Formula  Space group  Case  Method  Remark  Volume [Å^3/atom]  experiment
CaGe2O5  P-1, triclinic  -2% isotropic strain within the (100) plane  DFT (PBEsol)  -  11  unstrained CaGe2O5 (P-1): volume 11.35 Å³/atom (diffraction)
ordered Mg0.25Cd0.25Zn0.5S  P-42m, tetragonal  -  DFT (r2SCAN)  -  22  -
PtRhMo2  Pmmm, orthorhombic  -  DFT (r2SCAN)  -  15  -
Al2CuZnLi4  Cmmm, orthorhombic  -  hybrid DFT (HSE06)  -  15  -
BN  P-6m2, hexagonal  +1.5% uniaxial deformation along [0001]  GFN1-xTB (tight binding)  -  9  unstrained BN (F-43m): volume 5.91 Å³/atom (diffraction)
Sr2Zn2In2GaPb3  C2  -  rev-vdW-DF2  -  29  -
SnGeAs2  Cm  -  optB88-vdW  -  27  -
Ga2ZnSeSTe2  P1, triclinic  -  DFT (r2SCAN)  -  27  -
AlSc2N3  I4/mmm, tetragonal  -  hybrid DFT (HSE06)  -  10  -
γ-Si3N4  -  +0.8% uniaxial deformation along [001]  LAK  -  8  unstrained Si3N4 (P63/m): volume 10.40 Å³/atom (295 K, diffraction)
Ag2CaSiSe4  I222, orthorhombic  -  DFT (LDA)  doubtful: it relaxed to a cell whose proportions differ from the given one's by over 8%  23  -
BiAlO3  P4mm  at 10 GPa  r²SCAN+SOC  -  10  -